First-principles data

When monoclinic Ba2SrSn2Sb4 (C2/m, No. 12) is calculated with DFT (LDA) (remark: doubtful: it includes the strain energy of another functional's geometry), the enthalpy of formation is -0.72 eV per atom.
When oxygen incorporated on the nitrogen sublattice (ON) (next to 1 Ga and 3 In) in orthorhombic In2GaN3 (C2221, No. 20) (1 out of 12) is calculated with DFT-HSE06, the computed max. energy gap near E_F is 0.713 eV and the computed gap between the highest occupied and lowest unoccupied levels is 0.000 eV.
When the neutral oxygen vacancy (VO) (6-fold site) in orthorhombic SrTcO3 (Imma, No. 74) (calculated in a cell of 30 atoms) is calculated with DFT-HSE06, the density of states within about 0.4 eV of the Fermi energy is 0.383 states/eV per atom.
We ran mBEEF on a neutral Bi vacancy in Sc3Hf3MnBi2 (P-62m) (27-atom cell, from the pure elements) (remark: doubtful: it includes the strain energy of another functional's geometry) and found that its ΔE_f is 3.10 eV.
We ran HSE12s on cubic TiNbVIr (110) (F-43m, No. 216) (10.9-Å-thick slab) (remark: doubtful: it includes the strain energy of another functional's geometry) and found that its surface energy is 2.63 J/m².
We ran LC-ωPBE on tetragonal Ca3PBr2Cl (P4/mmm, No. 123) and found that its volume per atom is 28.0 Å³ per atom.
When yttrium incorporated on the niobium sublattice (YNb) (site 1 of 2) in monoclinic HfNb2Si2C5 (Cm, No. 8) (1 out of 6) is calculated with DFT-HSE06 (remark: doubtful: the average over energy may be far from the value at the Fermi level itself, and can even change the other way), the density of states within about 0.4 eV of the Fermi energy is 0.256 states/eV per atom.
When the neutral rhodium vacancy (VRh) in hexagonal Rh6BSn4 (P63/mmc, No. 194) (calculated in a cell of 44 atoms) is calculated with DFT-r2SCAN, the maximum atomic displacement in the host lattice is 0.134 angstrom.
When monoclinic Mg2RuCoSb2 (C2/c, No. 15) is calculated with DFT-PBEsol, the a-axis lattice constant is 8.470 angstrom, the b-axis lattice constant is 12.37 angstrom and the lattice parameter c is 5.937 angstrom.
When the (100) surface of Au8InSn2 (C2/m) (22.1 Å film) is calculated with vdW-DF3-opt1, the computed band gap is 0.00 eV.
We ran DFT-PBEsol on orthorhombic Cs4HF2Br (Pmmm, No. 47) (remark: doubtful: the cell and its end members may not have kept one structure) and found that its energy of mixing ΔE_mix (reference states: Cs4H3Br and Cs4F3Br, both in space group Pmmm) is 17.55 meV atom⁻¹.
When tetragonal Li2CdSiS4 (I-4, No. 82) is calculated with DFT-HSE06, the computed band gap is 4.35 eV. Measurements on Li2CdSiS4 (orthorhombic, Pmn21) find a band gap of 3.76 eV.
When iridium incorporated on the titanium sublattice (IrTi) in L12 TiAl3 (Pm-3m, No. 221) (11.1% Ir doping) is calculated with DFT-r2SCAN, the a-axis lattice constant is 3.949 angstrom, the ⟨d_NN⟩ (dopant site, 12-fold coordination) is 2.735 angstrom and the change in cell volume per atom is -0.506 %.
We ran r2SCAN+rVV10 on rhombohedral NaMnCl3 (10-11) (R-3, No. 148) (10.8-Å-thick slab) and found that its electron affinity is 2.66 eV.
We ran MS-PBEl on palladium incorporated on the rhodium sublattice (PdRh) in tetragonal Mg3TiRh4 (P4/mmm, No. 123) (1 out of 16) (remark: doubtful: it includes the strain energy of another functional's geometry) and found that its substitution energy E_sub is -0.37 eV.
When trigonal VWTaC3 (11-20) (P3m1, No. 156) (6.1-Å-thick slab) is calculated with DFT-HSE06, the computed band gap is 0.00 eV.
We ran DFT-HSE06 on a neutral Pt interstitial in Sr6RhPt (P-31c) (32-atom cell) and found that its density of states within about 0.4 eV of the Fermi energy is 0.488 states/eV per atom.
When orthorhombic CaCuAl (100) (Pnma, No. 62) (14.0-Å-thick slab) is calculated with DFT-HSE06, the computed band gap is 0.00 eV.
When tetragonal Nb3In (110) (P4/mmm, No. 123) (7.2-Å-thick slab) is calculated with r2SCAN+SOC, the electron work function is 4.60 eV.
When rhombohedral FeZnSn2O6 (R3, No. 146) is calculated with DFT-r2SCAN, the a-axis lattice constant is 5.317 angstrom and the lattice parameter c is 14.12 angstrom.
We ran DFT-HSE06 on the neutral scandium vacancy (VSc) in monoclinic LaScNi2Sn2 (C2/m, No. 12) (pure-element reservoirs, 24-atom supercell) (remark: doubtful: it includes the strain energy of another functional's geometry) and found that its ΔE_f is 3.41 eV.
We ran rev-vdW-DF2 on orthorhombic Rh2B (001) (Pnnm, No. 58) (6.3-Å-thick slab) and found that its electron work function is 5.25 eV.
When Hf5Co2Au (I4/mcm) is calculated with DFT-r2SCAN, the density of states within about 0.4 eV of the Fermi energy is 0.862 states/eV per atom.
When gold incorporated on the platinum sublattice (AuPt) in orthorhombic ScPtGe (Pnma, No. 62) (1 out of 8) is calculated with DFT-PBEsol, the density of states within about 0.4 eV of the Fermi energy is 0.421 states/eV per atom.
We ran DFT-PBEsol on phosphorus incorporated on the oxygen sublattice (PO) (next to 2 Ru) in hexagonal Ba3ZrRu2O9 (P63/mmc, No. 194) (1 out of 18) and found that its substitution energy E_sub is 4.25 eV.
We ran HISS on Mg4CdHg5Te10 (C2) (remark: doubtful: it includes the strain energy of another functional's geometry) and found that its energy of mixing ΔE_mix (reference states: Mg2Cd3Te5 and Mg2Hg3Te5, both in space group I-4m2) is 0.768 meV atom⁻¹.
We ran DFT-HSE06 on Mo substituting for Ti (site 2 of 2) in Ba2LaTi3O9 (P2/m) (1 in 6) and found that its density of states within about 0.4 eV of the Fermi energy is 0.107 states/eV per atom, its DOS spin polarization near E_F is -82.49 %, its total spin magnetic moment of the cell is 2 Bohr magnetons and its maximum local spin moment is 1.622 Bohr magnetons.
When tetragonal SrHfPd2 (110) (P4/mmm, No. 123) (4.8-Å-thick slab) is calculated with DFT-r2SCAN, the average distance from each atom to its closest neighbor is 2.742 angstrom, the film thickness (nucleus to nucleus) is 2.996 angstrom and the minimum nearest-neighbour distance is 2.543 angstrom.
When the neutral tin vacancy (VSn) in tetragonal Y2InSn2 (P4/mbm, No. 127) (calculated in a cell of 30 atoms) is calculated with GAM, the density of states within about 0.4 eV of the Fermi energy is 0.555 states/eV per atom.
When tetragonal ZrTa2WC4 (I-4m2, No. 119) is calculated with r2SCAN+SOC, the density of states within about 0.2 eV of the Fermi energy is 0.335 states/eV per atom.
We ran DFT-HSE06 on monoclinic Sb2O3 (P21/c, No. 14) and found that its computed band gap is 3.24 eV. In the lab, Sb2O3 (Fd-3m) shows an optical gap of 4.0 eV (roughly, for indirect transitions, at an unstated temperature, by optical measurements).
When tetragonal La2Ni4GeSb3 (P-4m2, No. 115) is calculated with MS0, the density of states within about 0.4 eV of the Fermi energy is 0.508 states/eV per atom.